Measurements on In0.5Ga1.5O3 (alloy, monoclinic beta-Ga2O3 type (dominant), C2/m) find a band gap of 4.55 eV (film). We ran vdW-DF2 on InGa3O6 in Cm (-2% uniaxial strain along [100]) and found that its calculated smallest valence-to-conduction band gap at the same k-point is 1.089 eV.
When ordered Ta<sub>0.5</sub>Nb<sub>0.5</sub>N in Imm2 is calculated with HSE06, the calculated smallest valence-to-conduction band gap at the same k-point is 1.113 eV.
When Ba2AgSb in Fm-3m is calculated with HSE06@PBE, the calculated smallest valence-to-conduction band gap at the same k-point is 0.941 eV.
When Al<sub>3</sub>P<sub>2</sub>As in P3m1 is calculated with PBE0, the calculated smallest valence-to-conduction band gap at the same k-point is 3.948 eV.
We ran HSEsol on ScYSi<sub>2</sub>O<sub>7</sub> in C2 ((100) biaxial strain, ε = +1.6%) and found that its calculated smallest valence-to-conduction band gap at the same k-point is 6.677 eV.
We ran GLLB-SC on ScInO3 in P63/mmc (on the lattice of ScGaO3) and found that its calculated smallest valence-to-conduction band gap at the same k-point is 5.437 eV.
When cobalt phosphorus trisulfide (CoPS<sub>3</sub>) in C2 is calculated with r²SCAN+rVV10 (remark: not the ground state), the calculated smallest valence-to-conduction band gap at the same k-point is 0.491 eV.
When an isolated sheet of SnHf<sub>2</sub>S<sub>3</sub>Se<sub>3</sub> (in-plane strain: +3%, biaxial) is calculated with HSE06@PBE, the calculated smallest valence-to-conduction band gap at the same k-point is 1.587 eV.
We ran HSE06 on Pb<sub>2</sub>SbBr in P3m1 (in the unit cell of Pb<sub>2</sub>SbI) and found that its calculated smallest valence-to-conduction band gap at the same k-point is 0.776 eV.
We ran GFN1-xTB (tight binding) on Ag<sub>3</sub>NaI<sub>4</sub> in P-43m (ε<sub>biax</sub> = +1.5% in the (001) plane, all other strains zero) and found that its calculated smallest valence-to-conduction band gap at the same k-point is 2.841 eV.
We ran HSE06@PBE on ordered Zr<sub>0.5</sub>Hf<sub>0.5</sub>O<sub>2</sub> in P-4m2 and found that its calculated smallest valence-to-conduction band gap at the same k-point is 6.333 eV.
We ran r2SCAN on ordered Al<sub>0.5</sub>Ga<sub>0.5</sub>N in P4/mmm (+0.5% uniaxial strain parallel to [110]) and found that its calculated smallest valence-to-conduction band gap at the same k-point is 2.854 eV.
When AlBNSb in P-6m2 is calculated with LDA (remark: doubtful: the gap is so narrow that the bands may be crossed or inverted), the calculated smallest valence-to-conduction band gap at the same k-point is 0.050 eV.
Experiment gives Cd0.5Zn0.5S0.5Se0.5 (wurtzite, P63mc) a band gap of 2.45 eV (film, 300 K, optical transmission). We ran HSEsol on ordered Cd<sub>0.5</sub>Zn<sub>0.5</sub>S<sub>0.5</sub>Se<sub>0.5</sub> in P3m1 (+3.6% strain along the [0001] axis, no transverse cell relaxation) and found that its calculated smallest valence-to-conduction band gap at the same k-point is 1.367 eV.
Experimentally, SrTiO3 (Pm-3m) has a smallest direct gap of 3.75 eV (perovskite, ellipsometry). We ran GW (G0W0 from PBE) on cubic STO and found that its calculated smallest valence-to-conduction band gap at the same k-point is 3.734 eV.
In the lab, unstrained SiC (cubic, F-43m) shows a smallest direct gap of 6.0 eV (300 K). When 4H-silicon carbide ((0001) biaxial strain, ε = +1.2%) is calculated with GW (G0W0 from PBE), the calculated smallest valence-to-conduction band gap at the same k-point is 4.324 eV.